Computed values

calcium tungstate (CaWO4) [P2/c, no. 13], (010)-oriented surface, 17.3 Å thick film by revTPSS => theoretical band gap E_g 3.72 eV
Ga3AlPSb3 [P3m1], (11-20) surface, 6.3 Å film by HSE06 => theoretical band gap E_g 1.02 eV
CsInVCl6 [P312, no. 149] by r²SCAN (remark: not the ground state) => theoretical band gap E_g 1.47 eV
Sr2CaAg3 [P-3m1], (10-10) surface, 9.3 Å film by PBEsol => theoretical band gap E_g 0.00 eV
ScPd2Sn(10-10) slab [P63/mmc, no. 194], 7.7 Å thick film by HSE06 => theoretical band gap E_g 0.00 eV [lab value: bulk ScPd2Sn (Fm-3m): band gap = 0 eV (a metal, no gap)]
bismuth niobate (BiNbO4) [Cmc21, no. 36], (110)-oriented surface, 11.3 Å thick film by LDA => theoretical band gap E_g 2.54 eV [lab value: bulk BiNbO4 (phase not stated): band gap = 3.5 eV]
Zr3N4 [R-3m], (11-20) surface, 6.8 Å film by HSE06 => theoretical band gap E_g 2.21 eV [lab value: bulk Zr3N4 (cubic (c-Zr3N4), I-43d): band gap = 1.6 eV]
Fr2Se(110) slab [Fm-3m, no. 225], 11.9 Å thick film by r²SCAN => theoretical band gap E_g 1.58 eV
Fe3S [I-4, no. 82] by HISS => theoretical band gap E_g 0.00 eV
half-Heusler TaCoSn(110) slab [F-43m, no. 216], 10.4 Å thick film by TASK (remark: doubtful: so small a gap may close between the k-points) => theoretical band gap E_g 0.07 eV
NaAlSe2(100) slab [I4/mcm, no. 140], 7.5 Å thick film by evGW0@PBEsol => theoretical band gap E_g 4.84 eV
Ca2Cu2Ga [C2/c], (100) surface, 13.7 Å film by HSE06 => theoretical band gap E_g 0.00 eV
Fe3Co2Pt4(001) slab [C2/m, no. 12], 15.0 Å thick film by PBEsol+DMFT => theoretical band gap E_g 0.00 eV
SrCu3Ge2 [C2/m] by HSE06 => theoretical band gap E_g 0.00 eV
alpha-cristobalite GeO2 [P41212] by SCAN+rVV10 => theoretical band gap E_g 4.01 eV [lab value: GeO2 (rutile, P42/mnm): band gap = 4.68 eV (10 K, optical absorption)]
TaPd3 [Pmmn], (100) surface, 4.5 Å film by HSE06 => theoretical band gap E_g 0.00 eV
Sc2Cu3 [I4/mmm, no. 139] by AM05 => theoretical band gap E_g 0.00 eV
Rb2Li2Zn2TeS3 [C2] by PBE0 => theoretical band gap E_g 3.68 eV
Co3Ge2(10-11) slab [R-3m, no. 166], 12.5 Å thick film by PBEsol => theoretical band gap E_g 0.00 eV
TiWN [I41md, no. 109] by r2SCAN+SOC => theoretical band gap E_g 0.00 eV
PdZrMoSe6 [Cm, no. 8], ultrathin sheet, 1 ML by LDA => theoretical band gap E_g 0.00 eV
Na2Cu2CrTe4(010) slab [C2/m, no. 12], 4.0 Å thick film by PBEsol => theoretical band gap E_g 0.00 eV
Sr2RhAgN [P4/mmm, no. 123] by optB86b-vdW => theoretical band gap E_g 0.00 eV
hafnium tungstate (HfW2O8) [P-3m1, no. 164], ultrathin sheet, 1 ML by TASK => theoretical band gap E_g 4.98 eV
ZrTa2 [P63/mmc, no. 194] by HSE06 => theoretical band gap E_g 0.00 eV
SrMg4Ga2(100) slab [Cmmm, no. 65], 11.3 Å thick film by HSE06 => theoretical band gap E_g 0.00 eV
Y2CoAl4Ge2 [I4/mmm, no. 139] by HSE06 => theoretical band gap E_g 0.00 eV
Mg5Y(101) slab [P4/mmm, no. 123], 10.0 Å thick film by PBEsol => theoretical band gap E_g 0.00 eV
TiTaAl4 [Cmcm] by HSE06 => theoretical band gap E_g 0.00 eV
InSnBr3 [R3c], (11-20) surface, 8.0 Å film by HSE06 => theoretical band gap E_g 2.97 eV
AuCu4Zn4 [I4/mmm, no. 139] by HSE06 => theoretical band gap E_g 0.00 eV
SrCuGaN(100) slab [P4/nmm, no. 129], 11.2 Å thick film by r²SCAN => theoretical band gap E_g 0.00 eV